At the EAM (force field) level, Pd2PtAg (#123) shows an arithmetic mean of the Voigt and Reuss shear moduli of 53.59 GPa, a Young's modulus (Voigt–Reuss–Hill average) of 146.4 GPa, a second-order elastic constant C11 of 222.4 GPa, a second-order elastic constant C12 of 157.7 GPa, a second-order elastic constant C13 of 163.3 GPa and a second-order elastic constant C33 of 233.7 GPa.
At the PET-OMat-S (machine-learned potential) level, GaTi2LaC (#123) (remark: without LO-TO splitting) shows a maximum zone-center phonon frequency (no LO-TO splitting) of 516 1/cm.
According to DFT-r2SCAN, Rh10RuFe (#12) (remark: not the ground state) has a ΔHf of -0.02 eV/atom.
According to r2SCAN+D3(BJ)-ATM, InLiKCsCl6 (#156) has a hole effective mass (harmonic mean over directions) of 1.720 mₑ and an ω_max(Γ) of the simulation cell of 353.2 1/cm.
At the BEEF-vdW level, In8AgCuAu2 (#139) shows a ΔHf of -0.08 eV/atom.
According to DFT (LDA), PdMoTi2 (#123) has an electronic density of states near the Fermi level (within about 0.2 eV) of 0.665 states/eV per atom and a Fermi velocity averaged over the Fermi surface of 3.264 10⁵ m/s.
At the DFT (LDA) level, ReCaF6 (#148) (-2% isotropic strain within the (11-20) plane) shows a net spin moment of 0.38 Bohr magnetons per atom.
At the DFT-HSE06 level, KNa2TlBrCl3 (Pm) (-1.5% biaxial strain in the (001) plane) (remark: without LO-TO splitting) shows a maximum zone-center phonon frequency (no LO-TO splitting) of 171 1/cm.
At the optB88-vdW level, CaGe2AsP (P2/m) (remark: doubtful: it includes the strain energy of another functional's geometry) shows a mixing energy relative to CaGe2P2 and CaGe2As2 in the R-3m structure of 4.685 meV per atom.
At the DFT-PBEsol level, Li4NCl (R-3m) (-1% biaxial strain in the (0001) plane) shows a strain energy of 0.928 meV per atom and an avg. in-plane stress (+ = tension) of -1.205 GPa.
At the DFT-r2SCAN level, Mg2SeS (P3m1) (2 + 2 superlattice) shows a cell volume per atom of 24.3 Å^3/atom.
According to MACE-MPA-0+D3(BJ) (machine-learned potential), MgHg2Zn3Se6 (P3m1) has a ΔHf of -0.59 eV/atom.
At the MS-B86bl level, CdCuAg4 (C2/m) shows an electronic density of states near the Fermi level (within about 0.2 eV) of 0.270 states/eV per atom.
At the DFT-r2SCAN level, SnSc4O8 (#12) shows a ΔHf of -3.28 eV/atom.
As measured, unstrained MgSe (zinc blende, F-43m) has a band gap of 4.05 eV (300 K). At the DD-PBE0 level, wurtzite MgSe (P63mc) (+1.5% uniaxial strain along [11-20]) shows a calculated energy gap of 4.01 eV.
At the DFT-r2SCAN level, stannite HgCu2SiTe4 (+2% isotropic strain within the (110) plane) shows a (110) out-of-plane strain of -1.414 %.
At the DFT-HSE06 level, Co2BaF6 (#162) (+2.4% uniaxial deformation along [11-20], cell otherwise fixed) shows a mean nearest-neighbour distance of 2.124 Å, a minimum first-shell distance around Co of 2.061 Å and a longest Co–X distance (X = first-shell neighbor) of 2.075 Å.
According to WC, Co4IrTa (#216) has a net spin moment of 0.89 Bohr magnetons per atom.
According to DFT-PBEsol, Ga4PAs2Sb (#82) has a second-order elastic constant C13 of 47.87 GPa, a second-order elastic constant C33 of 105.9 GPa, a second-order elastic constant C44 of 52.36 GPa, a Poisson's ratio νH in the Hill approximation of 0.244, a Vickers hardness (empirical model) of 6.262 GPa and a polycrystalline P-wave velocity of 4.866 km s⁻¹.
According to vdW-DF2, Ga3NiSc2 (#156) has an electronic density of states near the Fermi level (within about 0.2 eV) of 0.651 states/eV per atom.
At the HISS level, MnTa2 (#11) shows a cell volume per atom of 15.7 Å^3/atom.
According to DFT-PBEsol, GaZn2Pt (#194) has a B0 of 135 GPa.
At the r2SCAN+rVV10 level, L12 Pd3Cr (#221) (uniaxial [001] strain of -1%) shows a cell volume per atom of 14.5 Å^3/atom.
At the HSE06+D3 level, orthorhombic silicon disulfide (-1.5% uniaxial deformation along [100], cell otherwise fixed) shows a mean nearest-neighbour distance of 2.125 Å, a minimum first-shell distance around S of 2.125 Å and a longest S–X distance (X = first-shell neighbor) of 2.125 Å.
In the lab, unstrained CoSi2 (Fm-3m) shows a density of 4.9 g/cm³ (300 K). According to DFT-r2SCAN, fluorite-type cobalt disilicide (#225) (-1% isotropic strain within the (001) plane) has a ρ of 5.131 g/cm3, a mean nearest-neighbour distance of 2.296 Å, a minimum first-shell distance around Co of 2.296 Å, a longest Co–X distance (X = first-shell neighbor) of 2.296 Å and a (001) out-of-plane strain of 1.266 %.
In the lab, CoCu2Ba2O2S2 (I4/mmm) at ambient pressure shows an ordered moment of 4.45 μB (for Co, powder neutron diffraction). At the DFT-HSE06 level, CoCu2Ba2O2S2 (#139) (under an applied pressure of 12 GPa) shows a maximum local spin moment of 2.399 Bohr magnetons.
At the DFT-r2SCAN level, LiIBr2 (P63/mmc) (+1% uniaxial strain along [1-100]) shows an average Poisson strain of -0.201 %.
At the rVV10 level, WPtMo2S8 (P-6m2) (remark: without LO-TO splitting) shows a maximum zone-center phonon frequency (no LO-TO splitting) of 433 1/cm.
At the HSE12s level, CaN6 (#70) shows a calculated energy gap of 4.87 eV.
As measured, GaAs (F-43m) has a volume of 22.59 Å³/atom (diffraction). At the PET-MAD-S 1.6+D3(BJ) (machine-learned potential) level, zinc-blende GaAs (F-43m) shows a cell volume per atom of 22.4 Å^3/atom.
Measurements on HfPd (Cmcm) find a formation enthalpy of -134.8 kJ/mol (high-temperature mixing calorimetry at 1400 K). At the DFT-r2SCAN level, HfPd (P21/m) shows a ΔHf of -0.69 eV/atom.
According to HISS+SOC, ZnHg2SnTe4 (#115) has a calculated energy gap of 0.42 eV.